DFT results

Li1 O3 Ti2 (space group P-3m1, #164) / SevenNet-l3i5 (machine-learned potential) / elastic constant C44 47.64 GPa / highest zone-center phonon frequency of the computed cell 563.2 cm-1 / Hill-averaged Poisson ratio 0.340 / polycrystalline longitudinal sound velocity 6.713 km s⁻¹ / polycrystalline transverse sound velocity 3.303 km s⁻¹ / elastic Debye temperature θ_D 521.5 K
CdCl2 (cadmium chloride), freestanding sheet / PET-OMAD-S+D3(BJ) (machine-learned potential) / enthalpy of formation -1.10 eV atom⁻¹
Ag2 In1 Sn1 (space group P2/c, #13), 4/4 superlattice / PBEsol / mean density of states in a window of roughly ±0.4 eV centred on E_F 0.338 states/eV per atom
ordered GaP0.5Sb0.25As0.25 (space group Pm, #6), 2/2 superlattice / PBEsol / mean separation ⟨d⟩ between arsenic and its 4 closest neighbors 2.449 Å / mean separation ⟨d⟩ between antimony and its 4 closest neighbors 2.575 Å
MgCu2-type ZrFe2 / EAM (force field) / mean atomic volume 13.7 Å³ per atom [lab value: volume 14.83 Å³/atom (diffraction)]
ordered Ba0.5Sr0.5O2 (space group P4/mmm, #123), 1/1 superlattice / PBE+D3 / conduction-band effective mass 0.56 m₀
SbAsS2I2 (space group Pmc21), 4 + 4 superlattice / PBE+D3(BJ) / enthalpy of formation -0.45 eV atom⁻¹
As1 Bi1 Se2 Te1, freestanding sheet, 2L, parallel, top-layer Te over bottom-layer Bi / LDA (remark: doubtful) / IP 5.79 eV
PdPtCd4Zn2 (space group Pmm2), 2 + 2 superlattice / r2SCAN / mean density of states in a window of roughly ±0.4 eV centred on E_F 0.300 states/eV per atom
PdCuSnBi (space group P3m1) / AM05 / mean density of states in a window of roughly ±0.4 eV centred on E_F 0.405 states/eV per atom
ordered Al0.5Ga0.5P0.5As0.5 (space group R3m, #160) / GLLB-SC / harmonic average of the effective mass of holes over crystal directions 0.255 m₀
La1 Lu1 O8 Ta2 (space group P-1, #2), 2/2 superlattice / SevenNet-0 (machine-learned potential) / mean atomic volume 13.0 Å³ per atom
Cd1 Mg2 P2 (space group P-4m2, #115) / MACE-MPA-0 (machine-learned potential) / elastic constant C44 28.47 GPa / highest zone-center phonon frequency of the computed cell 268.9 cm-1
CdSc2Se4, sheet, two layers, parallel, Se over Sc / PBE+D3(BJ) / IP 5.45 eV
ordered Sn0.25Si0.25Ge0.5 (space group P-4m2, #115) / LDA / mean density of states in a window of roughly ±0.4 eV centred on E_F 0.072 states/eV per atom
AuSn2Sb2 (space group Aea2), 1 + 1 superlattice / PET-OMAD-S (machine-learned potential) / enthalpy of formation -0.01 eV atom⁻¹
Ni1 Pd1 Se4 (space group P2/m, #10) / PBE / mean atomic volume 19.8 Å³ per atom
zinc-blende AlP (space group F-43m) / PBEsol / mean atomic volume 20.5 Å³ per atom
Fe1 Mn1 Ni2 (space group I4/mmm, #139) / PBE / calculated electronic band gap 0.00 eV
CoBr2, sheet / rev-vdW-DF2 / unit cell dimension a 3.680 Å / mean nearest-neighbour distance 2.567 Å / thickness between the outermost atoms 2.880 Å
Al1 Cd1 In1 S4, freestanding sheet, 2L, θ = 180°, S atop S / LDA (remark: doubtful) / IP 5.00 eV
MoTe2, sheet, two layers, turned 180°, Te over a hollow / vdW-DF-cx / E_vac − E_CBM 3.91 eV
C1 Hf2 N2 Zr1 (space group P3m1, #156) / PET-OMat-S (machine-learned potential) / enthalpy of formation -1.58 eV atom⁻¹
TaNbAsP (space group Imm2) / PBEsol / unit cell dimension a 3.360 Å / b-axis lattice constant 3.389 Å / unit cell dimension c 11.46 Å / density 9.662 g/cm3 / mean nearest-neighbour distance 2.540 Å / mean separation ⟨d⟩ between tantalum and its 6 closest neighbors 2.563 Å
S1 Se1 Ta1 (space group R3m, #160), 2/2 superlattice / r2SCAN / mean density of states in a window of roughly ±0.4 eV centred on E_F 0.520 states/eV per atom
ordered MgS0.5Se0.5 (space group R3m, #160) / PBEsol / density 2.729 g/cm3 / mean nearest-neighbour distance 2.478 Å / unit cell dimension a 4.093 Å / unit cell dimension c 20.09 Å / mean separation ⟨d⟩ between selenium and its 4 closest neighbors 2.547 Å
ordered InSe0.5S0.5, freestanding sheet, 2L, θ = 180°, Se-over-hollow registry / LDA (remark: doubtful) / E_vac − E_CBM 5.26 eV
ordered GeSe0.5S0.5 (space group Pmc21, #26) / rev-vdW-DF2 / conduction-band effective mass 0.25 m₀
1T-HfSe2 (space group P-3m1) / LDA / bulk modulus B_0 36 GPa
ordered SnS1.5Te0.5 (space group C2, #5) / PBE / calculated electronic band gap 1.47 eV
WTe2 (tungsten ditelluride), freestanding sheet, double layer, interlayer rotation 180°, Te at the W top site / rev-vdW-DF2 / unit cell dimension a 3.537 Å / mean nearest-neighbour distance 2.733 Å / thickness between the outermost atoms 10.74 Å / distance between the centres of the two layers 7.106 Å
C2 Mo1 Si1 (space group P63mc, #186) / LDA / unit cell dimension a 3.070 Å / unit cell dimension c 11.02 Å / density 5.465 g/cm3 / mean nearest-neighbour distance 1.912 Å / mean separation ⟨d⟩ between molybdenum and its 4 closest neighbors 2.021 Å